First-principles data

At the PET-OMAD-S (machine-learned potential) level, BiAsS2 (P3m1) (remark: doubtful: it includes the strain energy of another functional's geometry) shows a ΔE$_{f}$ of -0.16 eV/atom. At the LDA (VWN) level, Co$_{2}$GeSi (P4/mmm, tetragonal) (P = 8 GPa) shows a net spin moment of 0.17 μB/atom. At the LDA level, Cd3ZnTe4 (Cm) (+3% biaxial strain in the (001) plane) shows a computed smallest direct gap of 0.566 eV. According to PBEsol, CaGa$_{2}$HfO$_{6}$ (R$\bar{3}$, rhombohedral) (P = 3 GPa) has an effective mass of electrons of 0.40 m_0. According to PBE, Au$_{4}$Cr (I4/m, tetragonal) (uniaxially strained by -0.5% along [100]) has a net spin moment of 0.77 μB/atom. Measurements on SrSnO3 (Pnma) find a volume of 13.07 Å³/atom (diffraction). According to RPBE, cubic SrSnO3 (Pm-3m) has a V/N of 14.5 Å3/atom. According to PBE, Mg$_{3}$PbS$_{4}$ (R3m, rhombohedral) (P = 2 GPa) has a volumetric strain of -3.845 %. At the PBEsol level, cubic germanium monosulfide (Fm$\bar{3}$m, cubic) shows a Hill-averaged shear modulus G$_{H}$ of 54.26 GPa, an E$_{VRH}$ of 130.5 GPa, a C$_{11}$ of 203.0 GPa, a C$_{12}$ of 8.21 GPa, a C$_{44}$ of 35.90 GPa and a Poisson's ratio ν$_{H}$ in the Hill approximation of 0.203. According to PBE, defect chalcopyrite cadmium thioaluminate (I$\bar{4}$, tetragonal) (P = 6 GPa) has an effective mass of electrons of 0.33 m_0. At the SevenNet-l3i5 (machine-learned potential) level, a nanosheet of zinc thioaluminate shows an average in-plane Young's modulus Y$_{2D}$ of 97.19 N/m. At the PBE+D3(BJ) level, MgO$_{6}$Zn$_{5}$ (R3, rhombohedral) shows a hole conductivity effective mass (directional harmonic mean) of 0.594 m_0. At the PBEsol level, Ag$_{2}$Ba$_{2}$PSb (P$\bar{6}$m2, hexagonal) (constrained to the Ba$_{2}$Ag$_{2}$PAs lattice) (remark: doubtful) shows a DOS within ~0.2 eV of E$_{F}$ of 0.120 states/eV per atom. At the SevenNet-0 (machine-learned potential) level, AlInP$_{2}$ (P$\bar{4}$m2, tetragonal) (uniaxially strained by +0.5% along [001]) shows a V/N of 23.5 Å3/atom. As measured, Fe3Pd (Pm-3m) has a volume of 13.91 Å³/atom (diffraction). At the PBEsol level, L12 Fe3Pd (Pm-3m) shows a V/N of 12.4 Å3/atom. According to GFN1-xTB (tight binding), AlAsGaP (P3m1, trigonal) ((0001)-plane biaxial strain: -1%) has a V/N of 22.1 Å3/atom. Experiment gives unstrained BAs (zinc blende, F-43m) a highest zone-centre phonon of 698 cm⁻¹ (single crystal, 294 K, Raman spectroscopy). According to rev-vdW-DF2, boron arsenide (P6$_{3}$/mmc, hexagonal) (uniaxially strained by +4.5% along [11$\bar{2}$0]) (remark: without LO-TO splitting) has a highest Γ-point phonon frequency of 787 cm-1. At the PET-OMAD-S (machine-learned potential) level, Re$_{3}$S$_{3}$Sb$_{2}$ (P$\bar{6}$2m, hexagonal) shows a V/N of 17.7 Å3/atom. Experiment gives Ga0.75Al0.25As (alloy, F-43m) a band gap of 1.81 eV (film, 300 K, direct, reflectivity). According to HSE06, luzonite Ga3AlAs4 (P-43m) has a computed energy gap of 1.69 eV. According to PBEsol, Al$_{3}$GaN$_{4}$ (P$\bar{4}$3m, cubic) has a total (electronic + ionic) dielectric constant of 8.9. According to PBEsol, MoW (Pmm2, orthorhombic) (uniaxially strained by +1.2% along [010]) has a distance from tungsten to the furthest atom in its first coordination sphere of 2.745 angstrom and a mean lateral strain ε$_{lat}$ of -0.365 %. According to MACE-MPA-0 (machine-learned potential), C$_{4}$Hf$_{4}$NZr (R3m, rhombohedral) has a ΔE$_{f}$ of -1.19 eV/atom. At the PBE level, Al$_{2}$As$_{3}$Ga$_{3}$Sb$_{2}$ (Imm2, orthorhombic) shows an effective mass of electrons of 0.03 m_0. At the WC level, CoMnSb (I$\bar{4}$m2, tetragonal) (remark: not the ground state) shows a computed energy gap of 0.00 eV. At the PBE level, Ga$_{4}$MgO$_{8}$Zn (F$\bar{4}$3m, cubic) ((110)-plane biaxial strain: -2.4%) shows a V/N of 10.5 Å3/atom.